Simulation summary

## ZrHfS3Se (space group Cm), 2D form, 1L
HSE06@PBE results
calculated direct band gap: 1.761 eV

## Si3C (space group P-4m2), neutral Si vacancy (next to 2 C), 32-atom cell
GFN1-xTB (tight binding) results
DOS within ~0.4 eV of E_F: 0.221 states/eV per atom

## germania (space group P63/mmc)
SevenNet-0 (machine-learned potential) results
mean atomic volume: 21.3 Å³ per atom
observed: GeO2 (P42/mnm): volume 9.26 Å³/atom (diffraction)

## Zn3Cd2S4Se (space group R3m)
AM05 results
remark: doubtful: it includes the strain energy of another functional's geometry
formation energy: -0.64 eV atom⁻¹

## Ga2SeS (space group P63mc), neutral Se antisite on the Ga site (next to 1 Ga and 3 Se), 32-atom simulation cell, -1.5% equibiaxial strain parallel to (0001)
DFT (LDA) results
calculated largest gap near E_F: 0.577 eV
calculated electronic gap between occupied and empty levels: 0.000 eV

## fcc copper, substitutional Zn, substituted fraction x = 1/27
DFT-PBEsol results
remark: doubtful
energy of substitution: -0.19 eV

## germanium monosulfide, Ge-site Pb in a sheet, substituted fraction x = 1/16
DFT-PBE results
remark: doubtful
ionization energy: 5.08 eV

## Al2Mg3O6 (space group R3m)
hybrid DFT (HSE06) results
calculated largest gap near E_F: 5.438 eV
calculated electronic gap between occupied and empty levels: 5.438 eV

## Ga2Te3 (space group Cc), (010) surface, 12.9 Å film
HSE06@PBE results
ionization energy: 5.31 eV

## Zn3In2S6 (space group P3m1), neutral Zn vacancy (site 3 of 3), 33-atom cell
PBE+D3(BJ) results
remark: doubtful: the moment doesn't fit the electron count, so bands are partly filled on this k-mesh
calculated largest gap near E_F: 1.366 eV
calculated electronic gap between occupied and empty levels: 0.000 eV
observed: undoped Zn3In2S6 (P3m1): band gap 2.74 eV (powder, diffuse reflectance)

## Ta2NbVO10 (space group Pm)
revPBE results
mean atomic volume: 17.5 Å³ per atom

## InAl3O6 (space group R3)
DFT (LDA) results
polycrystalline longitudinal sound velocity: 8.669 km/s
transverse sound velocity v_t of the polycrystalline aggregate: 4.864 km/s
Debye temperature from elastic constants: 767.5 K

## AlBN2, (11-20) film, about 8 Å thick ({110} on the underlying cubic axes)
DFT-PBEsol results
calculated direct band gap: 2.579 eV

## tellurium-I (0001), film thickness 7.9 Å
hybrid DFT (HSE06) results
work function: 5.14 eV
observed: Te (P3121): work function 4.7 eV (polycrystal, preferred literature value)

## Zn2CdMg3O6 (space group P3m1)
DFT (LDA) results
VRH shear modulus G: 38.70 GPa
VRH Young's modulus: 106.0 GPa
C11: 189.4 GPa
C12: 110.8 GPa

## WTi2Ge6 (001) (space group C222), film thickness 6.7 Å
DFT-PBEsol results
surface energy γ: 1.71 J m-2

## HgCd2S2Se (space group P3m1), (11-20) surface, 8.4 Å film
DFT-PBEsol results
average nearest-neighbor distance ⟨d_NN⟩: 2.499 Å
distance between the top and bottom atomic planes of the slab: 7.113 Å
shortest nearest-neighbor distance: 2.452 Å

## AlIn3O6 (space group R3)
SevenNet-l3i5 (machine-learned potential) results
C44: 66.83 GPa
Γ-point frequency of the computational cell's topmost phonon branch: 614.0 cm^-1
Poisson's ratio (Voigt–Reuss–Hill average): 0.310
polycrystalline longitudinal sound velocity: 6.325 km/s
transverse sound velocity v_t of the polycrystalline aggregate: 3.322 km/s
Debye temperature from elastic constants: 483.7 K

## Fe3CoNi2 (space group C2/m), (010) surface, 7.2 Å film
DFT-PBEsol results
work function: 4.43 eV

## Hg2CdTe3 (space group P3m1), Te-site Br (next to 4 Hg), substituted fraction x = 1/12
DFT-PBE results
remark: doubtful
energy of substitution: -0.14 eV

## zinc-blende SiGe (space group F-43m), (110) surface, 7.9 Å film, hydrogen-capped
DFT (r2SCAN) results
excess energy per unit surface area vs. the bulk and free H2 molecules: 0.230 J m-2

## akimotoite (MgSiO3) (space group R-3), (11-20) surface, 9.6 Å film
DFT-PBE results
ionization energy: 6.69 eV

## ScZnAlO4 (space group R3m), (11-20) surface, 4.9 Å film
DFT (LDA) results
calculated direct band gap: 2.518 eV

## SrAgAs (space group P63/mmc), Pb substituting for Ag, 1 in 8
SevenNet-l3i5 (machine-learned potential) results
energy of substitution: 0.75 eV